Computed values

crystal & symmetry & functional & remark & result & measured \\
\hline
Cu$_{2}$MnSiS$_{4}$ & Pmn2$_{1}$ & r2SCAN meta-GGA & - & magnetic moment per atom 0.0 μB/atom & - \\
Li4MoO5 & P-1 & HSE06 hybrid DFT & - & calculated energy band gap 4.2 eV & - \\
ScMgIn & Cmmm & r2SCAN meta-GGA & - & theoretical density 4.58 g cm⁻³; E$_{hull}$ (compound itself excluded from the hull) 39 meV atom⁻¹; cohesion energy 3.06 eV/atom; total density of states (TDOS) at E$_{F}$ 0.55 per eV per atom & - \\
Mn2Fe5O12 & R-3 & r2SCAN+U & - & average volume per atom 10 Å³/atom & - \\
ZnNH & Cc & the Wannier-Mott model (on r2SCAN's masses and permittivity) & by the Wannier-Mott model & calculated binding energy of the exciton associated with the optical gap 0.10 eV & - \\
NiMnTeO6 & P42nm & HSE06 hybrid DFT & - & average volume per atom 10 Å³/atom & - \\
TlCu$_{2}$VO$_{4}$ & P4$_{2}$/m & r2SCAN meta-GGA & - & formation energy -1.4 eV/atom & - \\
GaNbO$_{4}$ & C2/m & DD-r2SCANH with spin-orbit coupling & - & DD-r2SCANH minimum direct gap minus fundamental gap 0.29 eV & - \\
Sr$_{3}$Fe$_{2}$O$_{5}$Br$_{2}$ & I4/mmm & r2SCAN linear response, Monte Carlo & - & T_N (linear response) 556 K & Néel temperature 540 K (roughly, from the magnetic susceptibility, on a polycrystal) \\
Ba3CaNb2O9 & P-3m1 & r2SCAN meta-GGA & - & calculated E$_{g}$^dir 3.44 eV & - \\
KSrTiOsO6 & F-43m & HSE06 hybrid DFT & - & E$_{g}$^HSE06 0.73 eV & - \\
TiPd$_{2}$ & Immm & r2SCAN meta-GGA & - & average volume per atom 15 Å³/atom & - \\